First-principles data

KHg4As3 (P4/mmm) by PET-OMat-S (machine-learned potential) (remark: doubtful: it relaxed to a cell whose proportions differ from the given one's by over 8%) => bulk elastic modulus 34 GPa
TiZrN2 (P4/mmm) by r²SCAN => D(E) averaged from about 0.2 eV below to about 0.2 eV above E_F 0.411 states/eV per atom, average Fermi velocity 7.424 10⁵ m/s
Th2N2Se (I4/mmm, #139) by GGA-PBEsol (remark: doubtful: two programs disagree under PBEsol) => birefringence Δn (n_e − n_o) -0.228
orthorhombic PdGe, uniaxial strain ε = +0.5% along [100] by GGA-PBE => D(E) averaged from about 0.2 eV below to about 0.2 eV above E_F 0.278 states/eV per atom, E_strained − E_unstrained -0.001 meV atom⁻¹, uniaxial normal stress (compression negative) 0.221 GPa
InSe, 2D sheet, uniaxially strained by +1% along a shortest lattice vector by rSCAN => electron band mass 0.31 m0
Zn5CdSe6 (P3m1, #156) by PET-OMAD-S (machine-learned potential) => Voigt–Reuss–Hill shear modulus 25.02 GPa, Young's modulus (Voigt–Reuss–Hill average) 65.75 GPa, C11 91.78 GPa, C12 44.43 GPa, C13 35.48 GPa, C33 116.5 GPa
PdPtSi2 (Pmn2_1, #31), uniaxial strain ε = -4.5% along [100] by SCAN => D(E) averaged from about 0.2 eV below to about 0.2 eV above E_F 0.267 states/eV per atom
Al4Co2RhRu (Pmm2, #25), uniaxial strain ε = +0.8% along [010] by GGA-PBEsol => D(E) averaged from about 0.4 eV below to about 0.4 eV above E_F 0.404 states/eV per atom, E_strained − E_unstrained 0.738 meV atom⁻¹, uniaxial normal stress (compression negative) 2.500 GPa
ordered Mg0.5Zn0.5O (R3m, #160), biaxially strained by -2% in the (10-10) plane by rigid-ion Morse (force field) => E_strained − E_unstrained 4.779 meV atom⁻¹, average in-plane stress (tensile positive) -3.203 GPa
cubic TiBaO3 by GGA-PBE (remark: without LO-TO splitting) => maximum zone-center phonon frequency (no LO-TO splitting) 452 cm-1; vs experiment: TiBaO3 (P4mm): highest zone-centre phonon = 519 cm⁻¹ (polycrystal, Raman)
AlGaInN3 (P3m1, #156) by HSE06@PBE => calculated minimum direct energy gap 2.819 eV
Zn2HgSeTe2 (P3m1, #156), biaxially strained by -3.6% in the (0001) plane by PET-OMat-S (machine-learned potential) => E_strained − E_unstrained 18.47 meV atom⁻¹, average in-plane stress (tensile positive) -2.865 GPa
inverse perovskite InSc3C by SCAN (remark: doubtful) => D(E) averaged from about 0.2 eV below to about 0.2 eV above E_F 0.108 states/eV per atom
ZnLa (Pm-3m, #221) by GGA-PBEsol => ρ 6.753 g/cm³, average nearest-neighbour interatomic distance 3.195 Å, a 3.690 Å, average distance from the Zn site to its 8 nearest neighbors 3.195 Å; vs experiment: a = 3.75 Å (B2 (CsCl type))
TiSn2Pb3O9 (Pm, #6), biaxially strained by +1.6% in the (001) plane by HSE03 => calculated band gap 2.65 eV
Pb5Ge11 (P3m1, #156) by r²SCAN => ΔE_f 0.23 eV/atom
WMnC2 (Amm2, #38) by GGA-PBEsol => atomic volume 9.0 Å^3/atom
NiCoTaSi2 (I-4m2, #119), in the HfCoNiSi2 lattice by LDA => D(E) averaged from about 0.2 eV below to about 0.2 eV above E_F 0.774 states/eV per atom, spin polarisation in the vicinity of the Fermi level -4.59 %, largest on-site spin moment 0.347 μ_B
trigonal Te (P3121), -2.4% biaxial strain in the (0001) plane by PBE+D3 => E_strained − E_unstrained 6.272 meV atom⁻¹, average in-plane stress (tensile positive) -1.292 GPa
CuPt-ordered In0.5Ga0.5Sb, biaxially strained by -0.75% in the (0001) plane by GGA-PBE => lattice strain Δd/d_0 of the (0001) planes 0.380 %
beta-tridymite SiO2 by GGA-PBE => atomic volume 17.3 Å^3/atom; vs experiment: volume = 15.23 Å³/atom (diffraction)
Al6GaP7 (R3m, #160) by GFN1-xTB (tight binding) => atomic volume 21.6 Å^3/atom
ScLiF4 (R-3m, #166) by SevenNet-l3i5 (machine-learned potential) => Voigt–Reuss–Hill shear modulus 29.08 GPa, Young's modulus (Voigt–Reuss–Hill average) 75.39 GPa, C11 138.5 GPa, C12 51.00 GPa, C13 32.73 GPa, C33 76.19 GPa
ReMoO5 (Cc), -1% biaxial strain in the (100) plane by GGA-PBE => a 12.83 Å, b lattice parameter 4.818 Å, c lattice constant 5.403 Å, ρ 7.345 g/cm³, average nearest-neighbour interatomic distance 1.890 Å, shortest Re–X distance (X in the first shell) 1.853 Å
GaAlP2 (R3m), at 0.5 GPa by GFN1-xTB (tight binding) => atomic volume 21.8 Å^3/atom
InCl (Cmcm, #63), +2.4% [010] uniaxial strain, lateral dimensions fixed by GGA-PBEsol => calculated band gap 0.86 eV
delafossite RhCuO2, biaxially strained by +3.6% in the (0001) plane by PET-OMAD-S (machine-learned potential) (remark: without LO-TO splitting) => maximum zone-center phonon frequency (no LO-TO splitting) 693 cm-1
Y2TaAsO8 (Cm), -3% biaxial strain in the (100) plane by GGA-PBE => atomic volume 12.1 Å^3/atom
WNb3TaC5 (R3m, #160) by PET-MAD-S 1.6 (machine-learned potential) => C44 190.7 GPa, Poisson's ratio (Voigt–Reuss–Hill average) 0.286, v_L (polycrystal) 6.498 km s⁻¹, transverse acoustic velocity v_T in polycrystalline form 3.559 km s⁻¹, elastic Debye temperature θ_D 529.9 K
Rb2Cu3VF10 (C2/m) by PBE+U => largest on-site spin moment 1.920 μ_B
Zr2Pb3O7 (I4/mmm, #139), at 6 GPa by r²SCAN => atomic volume 14.6 Å^3/atom
ordered MgGe0.5Si0.5O3 (R3, #146), biaxially strained by -1% in the (0001) plane by GGA-PBEsol => a 4.813 Å, c lattice constant 13.73 Å, ρ 4.437 g/cm³, average nearest-neighbour interatomic distance 1.844 Å, shortest Si–X distance (X in the first shell) 1.768 Å, longest Si–neighbour distance in the first coordination sphere 1.837 Å